First-principles data

orthorhombic NaLiAl2Se4(010) slab (No. 20), film thickness 9.6 Å
functional: DFT (PBEsol)
mean NN distance: 2.474 Å
z_max − z_min of the slab's atomic positions: 9.343 Å
smallest interatomic separation: 2.369 Å

3R-tungsten(IV) sulfide (No. 160), two-dimensional (2D) nanosheet, thickness 1 layer
functional: DFT (LDA)
calculated band gap: 1.99 eV
experimental value: WS2 (R3m): optical gap 2.02 eV (film, 1 layer, photoluminescence band centre)

monoclinic Li3Zn2SbO6(010) slab (No. 12), film thickness 13.7 Å
functional: SevenNet-l3i5 (machine-learned potential)
surface energy per unit area: 0.89 J m-2

AlInGa2P3As (Pm)
functional: DFT (LDA)
mh* (harmonic average over directions): 0.174 m_e

tetragonal zirconium oxide sulfide (No. 129), selenium substitutional on sulfur (Se_S), on 1 of 8 sublattice sites
functional: DFT (PBE)
calculated max. energy gap near EF: 0.759 eV
calculated gap between the highest occupied and lowest unoccupied levels: 0.759 eV

monoclinic HfZrTi2N4 (No. 10), lead substitutional on hafnium (Pb_Hf), on 1 of 4 sublattice sites
functional: DFT (PBE)
density of electronic states g(E) within roughly 0.4 eV on either side of the Fermi level: 0.399 states/eV per atom

PtPdGe2 (Pmc21), (010) surface, 6.1 Å film
functional: DFT (PBEsol)
surface energy per unit area: 1.81 J m-2

1T-hafnium(IV) selenide (No. 164), two-dimensional (2D) nanosheet, 2-layer stack
functional: WC
electron affinity χ: 5.15 eV

rhombohedral SnCSi6(11-20) slab (No. 160), film thickness 11.3 Å
functional: DFT (PBE)
density of electronic states g(E) within roughly 0.2 eV on either side of the Fermi level: 0.277 states/eV per atom

trigonal CdZnO2 (No. 156)
functional: rev-vdW-DF2
remark: doubtful: the gap is so narrow that the bands may be crossed or inverted
calculated Eg^dir: 0.017 eV

Ni (nickel), (001) facet, film thickness 6.9 Å
functional: revPBE
density of electronic states g(E) within roughly 0.2 eV on either side of the Fermi level: 1.754 states/eV per atom
degree of spin polarisation around EF: -82.67 %
maximum atom-resolved spin moment: 0.761 μB

rhombohedral ScAlN2(11-20) slab (No. 166), film thickness 9.1 Å
functional: DFT (PBEsol)
calculated band gap: 0.83 eV

NiPt (P-6m2), (11-20) surface, 9.4 Å film
functional: DFT (r2SCAN)
work function Φ: 4.80 eV

hexagonal TaMoSe4 (No. 187), sulfur substitutional on selenium (S_Se) (next to 3 Mo), on 1 of 16 sublattice sites
functional: DFT (PBEsol)
density of electronic states g(E) within roughly 0.4 eV on either side of the Fermi level: 0.365 states/eV per atom

Li2PbGeS4 (I-42m), Ga substituting for Ge, 1 in 4
functional: DFT (r2SCAN)
remark: doubtful: two programs disagree under PBEsol
average distance from the dopant site to its 4 nearest neighbors: 2.266 Å

cubic Cu2O (red copper oxide) (No. 224), (111) facet, film thickness 12.2 Å
functional: DFT (PBE)
calculated band gap: 0.47 eV
experimental value: bulk Cu2O (cuprite, Pn-3m): band gap 2.2 eV

tetragonal CuFeSe2 (copper iron diselenide) (No. 111)
functional: DFT (r2SCAN)
density of electronic states g(E) within roughly 0.4 eV on either side of the Fermi level: 0.130 states/eV per atom
maximum atom-resolved spin moment: 3.232 μB

hexagonal nickel monoantimonide, tin substitutional on antimony (Sn_Sb), on 1 of 16 sublattice sites
functional: vdW-DF-cx
remark: doubtful: it includes the strain energy of another functional's geometry
substitution energy: -0.18 eV

CdZn2S2Se (I-4m2), (100) surface, 5.9 Å film
functional: PET-MAD-S 1.6 (machine-learned potential)
surface energy per unit area: 0.50 J m-2

hcp lanthanum metal(10-10) slab, film thickness 15.9 Å
functional: DFT (LDA)
remark: doubtful: the k-mesh, or the interpolation on it, may be too coarse
density of electronic states g(E) within roughly 0.2 eV on either side of the Fermi level: 1.787 states/eV per atom

trigonal B6N3AsP2 (No. 157)
functional: TPSS
remark: doubtful: the gap is so narrow that the bands may be inverted
mh* (harmonic average over directions): 0.335 m_e

monoclinic CdMnCl4 (No. 10), two-dimensional (2D) nanosheet, thickness 1 layer
functional: PBE+U
maximum atom-resolved spin moment: 4.643 μB

orthorhombic SnGeSi4 (No. 44)
functional: DFT (PBEsol)
arithmetic mean of the Voigt and Reuss shear moduli: 50.25 GPa
isotropic Young's modulus in the Voigt–Reuss–Hill (VRH) scheme: 124.1 GPa
isotropic Poisson ratio (VRH): 0.235
hardness (Vickers, empirical estimate): 7.588 GPa
longitudinal wave velocity of the polycrystalline aggregate: 6.229 km s⁻¹
S-wave velocity of the polycrystalline material: 3.665 km s⁻¹

L10 MnGa(110) slab (No. 123), film thickness 5.7 Å
functional: DFT (PBE)
remark: doubtful: it includes the strain energy of another functional's geometry
surface energy per unit area: 1.39 J m-2